DFT results

| Compound | Space group | System | measured | Method | Volume [Å³/atom] |
|---|---|---|---|---|---|
| sodium barium nitride (NaBaN) | P-62m | - | - | r2SCAN | 19 |
| cesium manganese bromide (Cs<sub>3</sub>MnBr<sub>5</sub>) | Cmcm | - | Cs3MnBr5 (I4/mcm): volume 39.83 Å³/atom (diffraction) | r2SCAN+rVV10 | 35 |
| Sn<sub>2</sub>(BF<sub>4</sub>)F<sub>3</sub> | C2 | - | Sn2(BF4)F3 (P21/c): volume 16.80 Å³/atom (diffraction) | r2SCAN+rVV10 | 16 |
| V3TcB4 | Pmm2 | - | - | r2SCAN | 9 |
| NaCo3Se6 | No. 8 | - | - | r2SCAN | 22 |
| geikielite (MgTiO<sub>3</sub>) | R-3 | - | volume 10.25 Å³/atom (diffraction) | r2SCAN | 10 |
| KBa2Ag6 | P6/mmm | - | - | r2SCAN | 30 |
| tungsten rhenium boride (WReB<sub>2</sub>) | Amm2 | non-spin-polarized | - | r2SCAN | 10 |
| manganese rhodium lead germanide (Mn<sub>2</sub>Rh<sub>4</sub>PbGe) | P4/nmm | - | - | r2SCAN | 15 |
| sodium strontium gadolinium telluride (NaSr<sub>2</sub>GdTe<sub>4</sub>) | I4/mmm | - | - | r2SCAN+rVV10 | 34 |
| Li<sub>4</sub>AgSbS<sub>4</sub> | P2<sub>1</sub>/m | - | - | r2SCAN | 19 |
| Be<sub>4</sub>(BO<sub>4</sub>)(PO<sub>4</sub>) | R3 | - | - | r2SCAN0 | 8 |